Hf5CoZn4 (P4/mmm)
functional: r2SCAN
volume: 17.2 Å³ per atom

Sc<sub>3</sub>Co<sub>2</sub>Al<sub>4</sub> (P-6, hexagonal), spins alternating (0001) planes
functional: MS0
volume: 16.6 Å³ per atom

ScTiNi (P-62m, hexagonal)
functional: PBEsol
volume: 16.3 Å³ per atom

CaAl2Te4 (I422)
functional: PBEsol
volume: 30.3 Å³ per atom

ZrTi2W (P4/mmm)
functional: SCAN
volume: 17.9 Å³ per atom

AgCu<sub>5</sub>P (P4/mmm, tetragonal), +2.4% biaxial strain in the (100) plane
functional: MACE-MPA-0 (machine-learned potential)
volume: 13.9 Å³ per atom

SmRuGe (P4/nmm)
functional: PBEsol
volume: 20.4 Å³ per atom
lab value: SmRuGe (Pnma): volume = 19.11 Å³/atom (diffraction)

Ag<sub>6</sub>CdAl (P4/mmm, tetragonal)
functional: HSE06
volume: 17.7 Å³ per atom

UOs<sub>2</sub> (Fd-3m, cubic)
functional: r2SCAN
remark: doubtful
volume: 17.7 Å³ per atom
lab value: volume = 17.68 Å³/atom (diffraction)

SrRhH6 (R-3m)
functional: SevenNet-0 (machine-learned potential)
volume: 10.7 Å³ per atom

Ta<sub>8</sub>NbV<sub>5</sub> (Pm, monoclinic), -2% uniaxial strain along [100]
functional: MACE-MPA-0 (machine-learned potential)
volume: 16.5 Å³ per atom

CaPbTe<sub>2</sub> (P4/mmm, tetragonal)
functional: r2SCAN
volume: 33.9 Å³ per atom

SrY<sub>2</sub>S<sub>3</sub> (P-3m1, trigonal), started as P-3m1 (form 2)
functional: r2SCAN
volume: 22.9 Å³ per atom

In3GaAs3P (P4/mmm)
functional: PBEsol
volume: 21.1 Å³ per atom

NiAs-type NbS, -0.75% uniaxial strain along [11-20]
functional: optB88-vdW
volume: 15.7 Å³ per atom
lab value: unstrained NbS (P63/mmc): volume = 15.42 Å³/atom (diffraction)

W<sub>2</sub>Ir<sub>3</sub>Ni<sub>3</sub> (P-6m2, hexagonal)
functional: SevenNet-l3i5 (machine-learned potential)
volume: 13.6 Å³ per atom

Hf<sub>2</sub>Sn<sub>2</sub>C<sub>3</sub>O (R-3m, rhombohedral), at 15 GPa
functional: HSE06
volume: 12.2 Å³ per atom

ordered Ba<sub>0.2</sub>Ca<sub>0.8</sub>Te<sub>0.6</sub>Se<sub>0.4</sub> (Cm, monoclinic), -1.2% biaxial strain in the (010) plane
functional: PET-OMat-S (machine-learned potential)
volume: 31.9 Å³ per atom

Sc<sub>4</sub>PtAg<sub>2</sub>Ga (R-3m, rhombohedral)
functional: PET-OMat-S (machine-learned potential)
volume: 19.3 Å³ per atom

TiMoP<sub>2</sub> (P6<sub>3</sub>/mmc, hexagonal)
functional: PBEsol
volume: 14.4 Å³ per atom

L12 VPd<sub>3</sub>, +1% biaxial strain in the (001) plane
functional: r2SCAN-L
volume: 15.0 Å³ per atom
lab value: unstrained VPd3 (I4/mmm): volume = 14.34 Å³/atom (diffraction)

Hf<sub>2</sub>Nb<sub>2</sub>WC<sub>5</sub> (R3m, rhombohedral), +0.8% biaxial strain in the (0001) plane
functional: PBEsol
volume: 11.4 Å³ per atom

Au<sub>3</sub>Sc<sub>3</sub>S<sub>3</sub>Te<sub>2</sub>Se (Cm, monoclinic)
functional: PBEsol
volume: 22.8 Å³ per atom

HgZnSe2 (P-4m2), Pm order with 67% unlike pairs
functional: PET-OMat-S (machine-learned potential)
volume: 27.0 Å³ per atom